Calculated properties

Q: What does EAM (force field) give for L10 FeNi (+3% [100] uniaxial strain)?
A: The volume is 10.4 Å³ per atom.
Experimentally, unstrained FeNi (P4/mmm) has a volume of 11.49 Å³/atom (diffraction).

Q: What does PBEsol give for rhombohedral NbKO₃ (space group R3m, rhombohedral) (+1.6% biaxial strain parallel to (112̄0))?
A: The volume is 13.1 Å³ per atom.
Measurements on unstrained NbKO3 (P4mm) find a volume of 12.98 Å³/atom (diffraction).

Task: estimate the SevenNet-0 (machine-learned potential) result for V₂Nb₂Ta₂AsP₅ (space group Cm, monoclinic).
Answer: volume 15.5 Å³ per atom

Q: What does PBEsol give for Ti3Mo2Pt (space group P4/mmm)?
A: The volume is 15.3 Å³ per atom.

Task: estimate the r2SCAN result for cubic Pt₃Al.
Answer: volume 14.7 Å³ per atom

Q: What does r2SCAN give for SnHgAg₂S₂TeSe (space group Cm, monoclinic)?
A: The volume is 27.7 Å³ per atom.

Q: What does SevenNet-0 (machine-learned potential) give for intermetallic MnRuNiAl (space group F4̄3m, cubic)?
A: The volume is 12.8 Å³ per atom.

Task: estimate the PET-OMAD-S (machine-learned potential) result for Zn₄AsPN₆ (space group Cm, monoclinic).
Answer: volume 11.0 Å³ per atom

Task: estimate the r2SCAN+D3(BJ)-ATM result for AlHfPtPd (space group F-43m).
Answer: volume 16.2 Å³ per atom

Task: estimate the HSE06 result for TiScNO₂ (space group I2₁2₁2₁, orthorhombic).
Answer: volume 10.7 Å³ per atom

Task: estimate the PBEsol result for intermetallic HfWGa (space group Imma, orthorhombic).
Answer: volume 17.0 Å³ per atom

Task: estimate the PBEsol result for intermetallic HfZrZnGa (space group I4̄m2, tetragonal).
Answer: volume 17.7 Å³ per atom